compound; space group; case; method; remark; result; experiment
Pd2Te3; R-3m; (11-20) surface, 4.0 Å film; DFT (PBEsol); -; mean density of states in a window of roughly ±0.2 eV centred on EF 0.400 states/eV per atom; -
Mo2RuTe4(001) surface; P-1; t_film = 14.1 Å; SCAN+rVV10; doubtful: it includes the strain energy of another functional's geometry; specific surface energy 0.38 J/m²; -
ordered Mg0.5Cd0.25Zn0.25Te; Amm2; substitutional Cu on the Cd site (CuCd), sublattice concentration 1/4; r2SCAN meta-GGA; -; "total spin magnetic moment of the cell 0.913 μ_B; maximum local spin moment 0.230 μ_B"; -
Ru4Zn2GaGe; P4/mmm; -; r2SCAN meta-GGA; -; "cell length a 4.229 Å; unit cell dimension c 5.984 Å"; -
Pu2Pd2In; P4/mbm; (100) surface, 3.7 Å film; r2SCAN meta-GGA; not the ground state; workfunction 2.90 eV; -
NaHgPS4(100) surface; I-4; t_film = 15.9 Å; HISS; doubtful: it includes the strain energy of another functional's geometry; specific surface energy 0.08 J/m²; -
La2Ce4CoSn2; Amm2; -; DFT (PBEsol); -; "mean density of states in a window of roughly ±0.4 eV centred on EF 3.223 states/eV per atom; spin polarization near the Fermi level 33.01 %; highest phonon frequency at q = 0 for the cell used in the calculation 158.5 1/cm; maximum local spin moment 0.582 μ_B"; -
Y2Fe3Al; P6_3/mmc; -; DFT-LDA; doubtful: it includes the strain energy of another functional's geometry; ΔEf -0.11 eV/atom; -
Sr2OI2; Ibam; -; HSE06 hybrid DFT; -; "cell length a 7.664 Å; lattice parameter b 13.02 Å; unit cell dimension c 6.486 Å"; a = 7.452, b = 12.983, c = 6.492 Å (re-indexing of a published X-ray powder pattern, on the paper's own axes)
CoPS(100) surface; P2_1/c; t_film = 10.7 Å; HSE06 hybrid DFT; -; electron affinity (EA) 4.31 eV; -
Ir2Rh(001) surface; I4_1/amd; t_film = 5.7 Å; HSE06 hybrid DFT; -; workfunction 5.08 eV; -
Nb3SnS6; P6322; neutral Nb interstitial, 40-atom cell; DFT-LDA; -; mean density of states in a window of roughly ±0.4 eV centred on EF 0.315 states/eV per atom; -
Hf2CN4; P-3m1; (11-20) surface, 3.5 Å film; r2SCAN meta-GGA; -; specific surface energy 1.30 J/m²; -
BaY2Ag3(110) surface; P4/mmm; t_film = 10.5 Å; PET-OMat-S (machine-learned potential); -; specific surface energy 0.56 J/m²; -
W2NiP3; C2/m; -; r2SCAN meta-GGA; -; mean density of states in a window of roughly ±0.4 eV centred on EF 0.417 states/eV per atom; -
monoclinic ZnP2; -; -; DFT-LDA; -; "computed largest gap near EF 0.655 eV; computed energy gap between occupied and unoccupied states 0.655 eV"; band gap = 1.6 eV (a direct gap, at an unstated temperature, from exciton absorption spectra)
Ta3GeN; Cmcm; neutral Ge-on-N antisite (GeN), 30-atom simulation cell, with respect to the elemental phases; PET-OMAD-S (machine-learned potential); -; defect formation energy 5.67 eV; -
Cr3Si-type V3Pt; -; -; DFT (PBEsol); -; cell volume per atom 13.5 Å3/atom; volume = 13.89 Å³/atom (diffraction)
Pd4Cu3In2(010) surface; C2/m; t_film = 6.0 Å; HSE06 hybrid DFT; doubtful: it includes the strain energy of another functional's geometry; specific surface energy 1.26 J/m²; -
Cu4Zn4Al; I4/mmm; -; r2SCAN+D4; doubtful: it includes the strain energy of another functional's geometry; ΔEf -0.08 eV/atom; -
Y3Ge2Si2(001) surface; C2/m; t_film = 20.0 Å; r2SCAN+SOC; -; workfunction 2.94 eV; -
Mg2AlBiO6; R3; -; DFT (PBEsol); -; "computed largest gap near EF 3.343 eV; computed energy gap between occupied and unoccupied states 1.607 eV"; -
MnPdNi4; F-43m; neutral N interstitial, 24-atom cell; DFT (PBEsol); -; "mean density of states in a window of roughly ±0.4 eV centred on EF 1.235 states/eV per atom; spin polarization near the Fermi level -19.30 %; maximum local spin moment 3.682 μ_B"; -
ordered Hf0.6Ti0.4S2; C2/m; sheet, 2-layer stack; r2SCAN+D3(BJ); -; electron affinity (EA) 5.69 eV; -